{"formula": "CdPt2Al", "sg": "#123", "case": "on the lattice of MgPt2Al", "xc": "SevenNet-l3i5 (machine-learned potential)", "elastic constant C44 [GPa]": 43.17, "Poisson's ratio (Hill average)": 0.423, "longitudinal speed of sound in a polycrystal [km/s]": 4.201, "transverse speed of sound in a polycrystal [km/s]": 1.534, "elastic Debye temperature [K]": 209.0}
{"formula": "Mn2Fe3Co2", "sg": "I4mm", "xc": "PET-OMat-S (machine-learned potential)", "elastic constant C44 [GPa]": 100.7, "Poisson's ratio (Hill average)": 0.245, "longitudinal speed of sound in a polycrystal [km/s]": 5.058, "transverse speed of sound in a polycrystal [km/s]": 2.938, "elastic Debye temperature [K]": 434.9}
{"formula": "Ti2CoSi2", "sg": "P4/mbm", "xc": "SevenNet-0 (machine-learned potential)", "elastic constant C44 [GPa]": 79.25, "Poisson's ratio (Hill average)": 0.321, "longitudinal speed of sound in a polycrystal [km/s]": 6.998, "transverse speed of sound in a polycrystal [km/s]": 3.590, "elastic Debye temperature [K]": 500.9}
{"formula": "In3Ga3N2As4", "sg": "#156", "xc": "r2SCAN", "elastic constant C44 [GPa]": 33.35, "Poisson's ratio (Hill average)": 0.285, "Vickers hardness (empirical estimate) [GPa]": 6.102, "longitudinal speed of sound in a polycrystal [km/s]": 4.816, "transverse speed of sound in a polycrystal [km/s]": 2.642, "elastic Debye temperature [K]": 317.5}
{"formula": "rock-salt indium(III) arsenide", "case": "at 1 GPa", "xc": "PBEsol", "elastic constant C44 [GPa]": 16.80, "Poisson's ratio (Hill average)": 0.329, "longitudinal speed of sound in a polycrystal [km/s]": 4.067, "transverse speed of sound in a polycrystal [km/s]": 2.052, "elastic Debye temperature [K]": 243.4, "measured": "InAs (F-43m) at ambient pressure: Poisson's ratio 0.3, longitudinal speed of sound 4.35 km/s, transverse speed of sound 2.35 km/s; InAs (sphalerite, F-43m) at ambient pressure: Debye temperature 249 K (0 K)"}
{"formula": "In6NP4As", "sg": "#156", "xc": "GFN1-xTB (tight binding)", "elastic constant C44 [GPa]": 10.84, "Poisson's ratio (Hill average)": 0.369, "Vickers hardness (empirical estimate) [GPa]": 2.709, "longitudinal speed of sound in a polycrystal [km/s]": 4.183, "transverse speed of sound in a polycrystal [km/s]": 1.903, "elastic Debye temperature [K]": 217.9}
{"formula": "Ti5Co", "sg": "#123", "xc": "PET-OMat-S (machine-learned potential)", "elastic constant C44 [GPa]": 58.96, "Poisson's ratio (Hill average)": 0.329, "longitudinal speed of sound in a polycrystal [km/s]": 5.805, "transverse speed of sound in a polycrystal [km/s]": 2.930, "elastic Debye temperature [K]": 389.6}
{"formula": "In7PAs6", "sg": "#160", "xc": "MACE-MPA-0 (machine-learned potential)", "elastic constant C44 [GPa]": 18.56, "Poisson's ratio (Hill average)": 0.327, "Vickers hardness (empirical estimate) [GPa]": 3.248, "longitudinal speed of sound in a polycrystal [km/s]": 4.004, "transverse speed of sound in a polycrystal [km/s]": 2.032, "elastic Debye temperature [K]": 220.1}
{"formula": "RhCo3Ni2Cu6", "sg": "#139", "xc": "r2SCAN", "elastic constant C44 [GPa]": 89.12, "largest spin moment on one atom [μB]": 2.202}
{"formula": "Ti2TaW5", "sg": "P42/mmc", "xc": "EAM (force field)", "elastic constant C44 [GPa]": 130.3, "Poisson's ratio (Hill average)": 0.290, "longitudinal speed of sound in a polycrystal [km/s]": 5.004, "transverse speed of sound in a polycrystal [km/s]": 2.719, "elastic Debye temperature [K]": 354.9}
{"formula": "LuHBrI", "sg": "#164", "xc": "PET-MAD-S 1.6+D3(BJ) (machine-learned potential)", "elastic constant C44 [GPa]": 9.37, "Poisson's ratio (Hill average)": 0.227}
{"formula": "CdCr2GeO6", "sg": "#146", "case": "on the lattice of CdCr2SnO6", "xc": "r2SCAN", "elastic constant C44 [GPa]": 78.77, "largest spin moment on one atom [μB]": 2.676, "Poisson's ratio (Hill average)": 0.273, "longitudinal speed of sound in a polycrystal [km/s]": 6.805, "transverse speed of sound in a polycrystal [km/s]": 3.802, "elastic Debye temperature [K]": 566.0}
{"formula": "AgPt7", "sg": "#166", "xc": "EAM (force field)", "elastic constant C44 [GPa]": 48.09, "Poisson's ratio (Hill average)": 0.386, "longitudinal speed of sound in a polycrystal [km/s]": 3.918, "transverse speed of sound in a polycrystal [km/s]": 1.689, "elastic Debye temperature [K]": 229.5}
{"formula": "Zn3Hg3S4Te2", "sg": "#156", "xc": "Stillinger-Weber (force field)", "elastic constant C44 [GPa]": 21.25, "Poisson's ratio (Hill average)": 0.367, "longitudinal speed of sound in a polycrystal [km/s]": 4.175, "transverse speed of sound in a polycrystal [km/s]": 1.915, "elastic Debye temperature [K]": 220.3}
{"formula": "In5Al2N3As4", "sg": "#160", "xc": "PET-OMAD-S (machine-learned potential)", "elastic constant C44 [GPa]": 27.14, "Poisson's ratio (Hill average)": 0.323, "Vickers hardness (empirical estimate) [GPa]": 4.694, "longitudinal speed of sound in a polycrystal [km/s]": 4.636, "transverse speed of sound in a polycrystal [km/s]": 2.371, "elastic Debye temperature [K]": 287.5}
{"formula": "AgGaTe2", "sg": "P-4m2", "xc": "PBEsol", "elastic constant C44 [GPa]": 23.66, "Poisson's ratio (Hill average)": 0.352, "longitudinal speed of sound in a polycrystal [km/s]": 3.454, "transverse speed of sound in a polycrystal [km/s]": 1.651, "elastic Debye temperature [K]": 178.2, "measured": "AgGaTe2 (I-42d): longitudinal speed of sound 2.99 km/s; AgGaTe2 (chalcopyrite, I-42d): Debye temperature 212 K"}